Computed values

Crystal & Symmetry & Theory & Volume [Å³/atom] & experimental value \\
\hline
Hg3Sb2Se6 & I-43m & r2SCAN+rVV10 & 32 & - \\
monoclinic BaBe$_2$(PO$_4$)$_2$ & C2/c, monoclinic & r2SCAN & 12 & - \\
tetragonal Li$_2$CdGeO$_4$ & I-4, tetragonal & r2SCAN & 12 & Li2CdGeO4 (Pmn21): volume 11.65 Å³/atom (diffraction) \\
La4C3 & I-43d & HSE06 & 22 & - \\
Li7F & R-3m & r2SCAN+rVV10 & 17 & - \\
rhombohedral KC$_8$ (potassium graphite) & R3m, rhombohedral & r2SCAN+rVV10 & 13 & - \\
hexagonal LiPt$_2$S$_3$ & P6$_3$mc, hexagonal & r2SCAN+rVV10 & 20 & - \\
tetragonal CaMgAg$_2$ & P4/mmm, tetragonal & r2SCAN & 22 & - \\